Simulation summary

* Ni₂InSb (nickel indium antimonide) (Pmn2₁): SevenNet-0 (machine-learned potential) shear modulus (Hill average) 17.46 GPa, Young's modulus (Hill average) 49.67 GPa
* In4SbAsP2 (P-42m): PET-OMat-S (machine-learned potential) shear modulus (Hill average) 26.14 GPa, Young's modulus (Hill average) 66.45 GPa, highest zone-centre vibration of the computed cell 277.1 cm⁻¹, energy of mixing from In4Sb3As and In4AsP3 in the P-43m structure 26.54 meV/atom, Poisson's ratio (Hill average) 0.271, Vickers hardness (empirical estimate) 3.947 GPa
* GaSb (gallium antimonide): DFT (LDA) shear modulus (Hill average) 32.47 GPa, Young's modulus (Hill average) 81.42 GPa, elastic constant C11 85.58 GPa, elastic constant C12 39.93 GPa, elastic constant C44 41.11 GPa, Poisson's ratio (Hill average) 0.254; vs measured: shear modulus 34.2 GPa (isotropic average of measured elastic constants), Young's modulus 88 GPa (zincblende, isotropic polycrystal average), C11 88.39 GPa (single crystal, 298 K), C12 40.4 GPa (ZnS type, single crystal, adiabatic), C44 43.3 GPa (cubic, 298 K), Poisson's ratio 0.31 (zincblende)
* zinc-blende BP (F4̄3m): optB88-vdW shear modulus (Hill average) 163.9 GPa, Young's modulus (Hill average) 366.0 GPa, elastic constant C11 340.4 GPa, elastic constant C12 68.19 GPa, elastic constant C44 185.7 GPa, Poisson's ratio (Hill average) 0.116; vs measured: shear modulus 136 GPa, Young's modulus 324 GPa, C11 315 GPa (293 K), C12 100 GPa (zincblende, 298 K, Brillouin scattering), C44 160 GPa (zincblende, 298 K, Brillouin scattering), Poisson's ratio 0.19
* K₆Cl₅Br (P2/m): MACE-MPA-0 (machine-learned potential) shear modulus (Hill average) 9.03 GPa, Young's modulus (Hill average) 22.89 GPa, Poisson's ratio (Hill average) 0.267, longitudinal speed of sound in a polycrystal 3.742 km/s, transverse speed of sound in a polycrystal 2.109 km/s, elastic Debye temperature 216.7 K
* ScBSO2 (Cc): DFT-PBE shear modulus (Hill average) 46.29 GPa, Young's modulus (Hill average) 122.1 GPa, highest zone-centre vibration of the computed cell 1232 cm⁻¹, Poisson's ratio (Hill average) 0.319, longitudinal speed of sound in a polycrystal 7.447 km/s, transverse speed of sound in a polycrystal 3.841 km/s
* NbCo2Ni (P4/mmm): SevenNet-l3i5 (machine-learned potential) shear modulus (Hill average) 60.13 GPa, Young's modulus (Hill average) 166.0 GPa, elastic constant C11 298.5 GPa, elastic constant C12 179.4 GPa, elastic constant C13 206.1 GPa, elastic constant C33 312.3 GPa
* Co-Ag compound Co₃Ag (Pm3̄m): MACE-MPA-0 (machine-learned potential) shear modulus (Hill average) 73.41 GPa, Young's modulus (Hill average) 192.2 GPa, highest zone-centre vibration of the computed cell 222.2 cm⁻¹, Poisson's ratio (Hill average) 0.309, longitudinal speed of sound in a polycrystal 5.325 km/s, transverse speed of sound in a polycrystal 2.801 km/s
* Cd₈Zn₄Se₃S₅Te₄ (P1): Stillinger-Weber (force field) shear modulus (Hill average) 30.29 GPa, Young's modulus (Hill average) 77.71 GPa, highest zone-centre vibration of the computed cell 403.7 cm⁻¹, energy of mixing from Cd2ZnSe2Te and Cd2ZnS2Te in the Cm structure 1.946 meV/atom
* K₄SnI₆ (potassium tin iodide) (Pbam): PET-OMat-S+D3(BJ) (machine-learned potential) shear modulus (Hill average) 6.63 GPa, Young's modulus (Hill average) 17.04 GPa, highest zone-centre vibration of the computed cell 144.3 cm⁻¹, Poisson's ratio (Hill average) 0.285, longitudinal speed of sound in a polycrystal 2.377 km/s, transverse speed of sound in a polycrystal 1.303 km/s
* Sn₂GeSeTe₂ (P3m1): DFT-PBE shear modulus (Hill average) 18.71 GPa, Young's modulus (Hill average) 46.84 GPa, elastic constant C11 73.11 GPa, elastic constant C12 19.00 GPa
* ordered Mg₀.₅Cd₀.₅O (P4/mmm): revPBE+D3(BJ) shear modulus (Hill average) 73.49 GPa, Young's modulus (Hill average) 187.7 GPa, Poisson's ratio (Hill average) 0.277, longitudinal speed of sound in a polycrystal 6.339 km/s, transverse speed of sound in a polycrystal 3.519 km/s, elastic Debye temperature 512.5 K
* Ta-W-Mo compound Ta₃WMo₂ (Amm2): EAM (force field) shear modulus (Hill average) 95.24 GPa, Young's modulus (Hill average) 251.7 GPa, Poisson's ratio (Hill average) 0.321
* RuNiGeSi (P2₁): PET-OMat-S (machine-learned potential) shear modulus (Hill average) 70.79 GPa, Young's modulus (Hill average) 186.7 GPa
* Li₂PdPt₂SN₈ (C2/m): PET-MAD-S 1.6 (machine-learned potential) shear modulus (Hill average) 58.81 GPa, Young's modulus (Hill average) 154.1 GPa, highest zone-centre vibration of the computed cell 697.4 cm⁻¹, energy of mixing from Li2Pd3SN8 and Li2Pt3SN8 in the R-3m structure -16.28 meV/atom
* ordered NaTa₀.₅Nb₀.₅O₃ (P4/mmm): DFT-PBEsol shear modulus (Hill average) 112.3 GPa, Young's modulus (Hill average) 283.8 GPa, elastic constant C11 341.7 GPa, elastic constant C12 186.2 GPa, elastic constant C13 73.34 GPa, elastic constant C33 455.8 GPa